{"compound": "HfZr2TiO8", "space_group": "Cmm2", "system": "+0.8% biaxial strain in the (001) plane", "method": "PET-MAD-S 1.6+D3(BJ) (machine-learned potential)", "V/N [Å³ per atom]": 12.2}
{"compound": "SrZn13", "space_group": "Fm-3c", "system": "-2% biaxial strain in the (001) plane", "method": "GGA-PBEsol", "V/N [Å³ per atom]": 15.0, "experiment": "unstrained SrZn13 (Fm-3c): volume = 16.37 Å³/atom (diffraction)"}
{"compound": "TiHfSr2O6", "space_group": "P4/mmm, #123", "system": "uniaxial strain ε = -1.2% along [001]", "method": "MACE-MPA-0+D3(BJ) (machine-learned potential)", "V/N [Å³ per atom]": 12.9}
{"compound": "Na4SSe", "space_group": "P4/mmm, #123", "system": "under biaxial strain of -1% in the (001) plane", "method": "PET-MAD-S 1.6 (machine-learned potential)", "V/N [Å³ per atom]": 24.1}
{"compound": "TiPtS4", "space_group": "P2/m", "method": "DFT-LDA", "V/N [Å³ per atom]": 17.5}
{"compound": "KAgO", "space_group": "P63/mmc", "method": "GGA-PBEsol", "V/N [Å³ per atom]": 18.5, "experiment": "KAgO (I-4m2): volume = 22.34 Å³/atom (diffraction)"}
{"compound": "MnCoP", "space_group": "P-62m, #189", "system": "initial space group Amm2", "method": "SevenNet-l3i5 (machine-learned potential)", "V/N [Å³ per atom]": 11.3, "experiment": "MnCoP (Pnma): volume = 11.68 Å³/atom (diffraction)"}
{"compound": "diamond-cubic Ge", "method": "GGA-PBE", "V/N [Å³ per atom]": 23.8, "experiment": "volume = 22.63 Å³/atom (298 K, diffraction)"}